DFT results

| Formula | Space group | Case | experimental value | Functional | Remark | Volume per atom [Å³ per atom] |
|---|---|---|---|---|---|---|
| Ru₂GeSb | Pmc2₁ | - | - | GGA-PBEsol | - | 16.3 |
| hafnium disulfide (HfS₂) | R3̄m | uniaxial strain ε = +0.5% along [0001] | - | r²SCAN+D3(BJ) | - | 22.8 |
| V2Ag5Au3 | Amm2 | - | - | SevenNet-0 (machine-learned potential) | doubtful: it relaxed to a cell whose proportions differ from the given one's by over 8% | 17.0 |
| Zr₃MgP | Pm3̄m | - | - | DFT-LDA | - | 22.6 |
| InPt₅ | P2/m | - | - | r²SCAN | - | 15.9 |
| CsLiS | P4/nmm | - | - | PET-OMAD-S (machine-learned potential) | - | 25.0 |
| Ba2LaNbO6 | I4/m | -0.8% uniaxial strain along [100] | unstrained Ba2LaNbO6 (C2/m): volume 15.61 Å³/atom (300 K, diffraction) | r²SCAN | - | 16.1 |
| PtSnS₂Se₂ | Imm2 | - | - | r²SCAN | - | 23.9 |
| Zn₃Li₂ | P3̄m1 | - | - | r²SCAN+SOC | - | 15.7 |
| InZnHf | P6₃/mmc | - | - | MACE-MPA-0 (machine-learned potential) | - | 19.1 |
| ZnSc₂O₄ | R3m | - | - | rigid-ion Morse (force field) | - | 12.4 |
| IrSb | P63/mmc | - | - | vdW-DF3-opt2 | - | 19.7 |
| ordered AlP₀.₂₅As₀.₇₅ | C2/m | - | - | GGA-PBEsol | - | 17.5 |
| Au2SbTe | Amm2 | - | - | GGA-PBEsol | - | 23.5 |
| VMnGa2 | F-43m | - | - | r²SCAN | doubtful: a missing or small moment may come from starting with too little spin, or none | 12.7 |
| HfZrIn | P4/nmm | - | - | GGA-PBEsol | - | 22.4 |
| GaAlZn₂Ag₂Te₆ | P1 | under 6 GPa pressure | - | r²SCAN+D4 | - | 26.9 |
| Mg4LaAl3 | P4/mmm | - | - | DFT-LDA | - | 23.0 |
| AlMo4 | I4/m | - | - | PET-MAD-S 1.6 (machine-learned potential) | - | 15.5 |
| Al3B2As5 | Imm2 | +3% biaxial strain in the (100) plane | - | PET-MAD-S 1.6+D3(BJ) (machine-learned potential) | - | 19.6 |
| BAl₃Sb₄ | R3m | - | - | MACE-MPA-0 (machine-learned potential) | - | 27.1 |
| Zn₃S₂Te | P3m1 | -1.5% isotropic strain within the (0001) plane | - | PET-MAD-S 1.6 (machine-learned potential) | - | 21.9 |
| SrPb₂S₃ | P3̄m1 | - | - | r²SCAN | - | 27.1 |
| VMo₄ZrN₆ | R3 | - | - | vdW-DF2 | - | 10.9 |